{"compound": "sodium iron arsenide", "space_group": "P4/nmm", "system": "-2% strain applied along the [001] axis", "method": "PET-OMat-S (machine-learned potential)", "lowest zone-centre optic mode frequency (negative when imaginary) [cm-1]": 127.8}
{"compound": "zinc silicon nitride", "space_group": "P3m1", "system": "pressure: 6 GPa", "method": "GW (G0W0 from PBEsol)", "calculated smallest direct gap [eV]": 1.989}
{"compound": "W2VTa3N6", "space_group": "Pmm2", "system": "+3% (001) biaxial strain", "method": "PET-OMAD-S (machine-learned potential)", "strain energy [meV atom⁻¹]": 39.16, "⟨σ∥⟩ (tension positive) [GPa]": 20.13}
{"compound": "Pb4Se3S", "space_group": "Pm-3m", "method": "HSE06", "calculated smallest direct gap [eV]": 0.845}
{"compound": "SrCaFeTaO6", "space_group": "F-43m", "method": "LDA", "electronic density of states near the Fermi level (within about 0.2 eV) [states/eV per atom]": 0.334, "spin polarisation near the Fermi level [%]": 2.50, "maximum local spin moment [μB]": 3.515}
{"compound": "cubic barium fluoride", "method": "PBE", "static dielectric constant ε0": 8.3, "experiment": "static permittivity 7.35 (single crystal, 300 K, at 7.9 GHz)"}
{"compound": "K4HF3", "space_group": "P4/mmm", "method": "PBE+D3(BJ)", "hole effective mass (harmonic mean over directions) [m_0]": 1.550}
{"compound": "CuMo9Ti2", "space_group": "C2/m", "method": "EAM (force field)", "lowest zone-centre optic mode frequency (negative when imaginary) [cm-1]": 119.8}
{"compound": "PbCdBr4", "system": "sheet, +1% biaxial strain in its plane", "method": "GLLB-SC", "CBM effective mass [m_0]": 0.64}
{"compound": "LaBiGa2S6", "space_group": "P4/mmm", "method": "PBEsol", "cell volume per atom [Å³ per atom]": 20.6}
{"compound": "ZnTiTe4", "space_group": "P2/m", "method": "r2SCAN+rVV10", "electronic density of states near the Fermi level (within about 0.4 eV) [states/eV per atom]": 0.438}
{"compound": "purple gold", "space_group": "P-3m1", "method": "AM05", "ΔHf [eV per atom]": -0.22, "experiment": "AuAl2 (α): formation enthalpy -126.4 kJ/mol"}
{"compound": "ZnSnSe2", "space_group": "P-6m2", "method": "HSEsol", "calculated smallest direct gap [eV]": 0.824}
{"compound": "β-silicon nitride", "system": "pressure: 2.5 GPa", "method": "GFN1-xTB (tight binding)", "cell volume per atom [Å³ per atom]": 11.2, "experiment": "Si3N4 (P63/m) at ambient pressure: volume 10.42 Å³/atom (diffraction)"}
{"compound": "Cd2PbS2Se", "space_group": "P3m1", "method": "HSE06", "calculated smallest direct gap [eV]": 2.022}
{"compound": "GaInP2", "space_group": "P3m1", "system": "+1.2% (0001) biaxial strain", "method": "PBEsol", "lattice strain Δd/d0 of the (0001) planes [%]": -0.548}
{"compound": "V2TaNbO8", "space_group": "Imm2", "system": "spins ferromagnetic", "method": "PBEsol", "calculated Eg [eV]": 0.00}
{"compound": "27R-silicon carbide", "system": "uniaxial strain ∥ [1-100]: +2%, transverse dimensions constant", "method": "GFN1-xTB (tight binding)", "calculated smallest direct gap [eV]": 3.083, "experiment": "unstrained SiC (3C, F-43m): smallest direct gap 5.8 eV (X5v-X1c critical point transition, assigned with band calculation, reflectivity)"}
{"compound": "ZnHgSTe", "space_group": "P3m1", "system": "pressure: 1.5 GPa", "method": "Stillinger-Weber (force field)", "remark": "without LO-TO splitting", "maximum zone-center phonon frequency (no LO-TO splitting) [cm-1]": 423}
{"compound": "zirconium titanate", "space_group": "I41/amd", "system": "(100) biaxial strain, ε∥ = +1.5%, ε⊥ = 0", "method": "LDA", "calculated Eg [eV]": 3.14, "experiment": "unstrained ZrTiO4 (alloy, Pbcn): band gap 3.65 eV (diffuse reflectance at room temperature)"}
{"compound": "hcp scandium", "method": "MACE-MPA-0 (machine-learned potential)", "remark": "without LO-TO splitting", "maximum zone-center phonon frequency (no LO-TO splitting) [cm-1]": 224, "experiment": "highest zone-centre phonon 230.5 cm⁻¹ (inelastic neutron scattering)"}
{"compound": "cubic cuprous selenide", "space_group": "Fm-3m", "method": "r2SCAN", "cell volume per atom [Å³ per atom]": 16.1, "experiment": "Cu2Se (F-43m): volume 16.60 Å³/atom (diffraction)"}
{"compound": "MoS2", "system": "sheet", "method": "PBE", "electron affinity (EA) [eV]": 4.25}
{"compound": "HgZr2N2", "space_group": "P4mm", "method": "PET-OMAD-S (machine-learned potential)", "ΔHf [eV per atom]": -0.91}
{"compound": "Fe5Co2", "space_group": "Fmmm", "system": "+2.4% biaxial strain in the (001) plane", "method": "PBE", "a-axis lattice constant [Å]": 2.905, "unit cell dimension b [Å]": 4.126, "c [Å]": 27.65, "mass per unit volume [g/cm3]": 7.958, "mean nearest-neighbour (NN) spacing [Å]": 2.449, "shortest Fe nearest-neighbour distance [Å]": 2.444}
{"compound": "cubic SrSnO3", "space_group": "Pm-3m", "system": "at 16 GPa", "method": "WC", "cell volume per atom [Å³ per atom]": 12.5, "experiment": "SrSnO3 (Pnma) at ambient pressure: volume 13.13 Å³/atom (diffraction)"}
{"compound": "beta-tin germanium", "space_group": "I41/amd", "method": "GFN1-xTB (tight binding)", "cell volume per atom [Å³ per atom]": 19.2, "experiment": "Ge (Fd-3m): volume 22.63 Å³/atom (298 K, diffraction)"}
{"compound": "AlGaN2", "space_group": "P3m1", "system": "+1% strain applied along the [0001] axis", "method": "PBE0", "calculated smallest direct gap [eV]": 4.841}
{"compound": "AlGaAsSb", "space_group": "Pmm2", "method": "PBE", "cell volume per atom [Å³ per atom]": 26.8}
{"compound": "GaScO3", "space_group": "C2/m", "method": "SevenNet-0+D3(BJ) (machine-learned potential)", "VRH shear modulus G [GPa]": 59.31, "Hill-averaged Young's modulus [GPa]": 156.2, "VRH Poisson's ratio": 0.317, "speed of sound (longitudinal, polycrystalline) [km/s]": 6.981, "transverse sound velocity vt of the polycrystalline aggregate [km/s]": 3.616, "ΘD (elastic) [K]": 527.7}
{"compound": "LiTaO3", "space_group": "R-3c", "method": "MACE-MPA-0+D3(BJ) (machine-learned potential)", "cell volume per atom [Å³ per atom]": 10.7, "experiment": "LiTaO3 (R3c): volume 10.56 Å³/atom (diffraction)"}
{"compound": "SrPdGa3", "space_group": "Cmcm", "system": "+1% uniaxial strain along [100]", "method": "r2SCAN", "first-shell Pd bond distance (max.) [Å]": 2.568, "average lateral strain [%]": -0.292}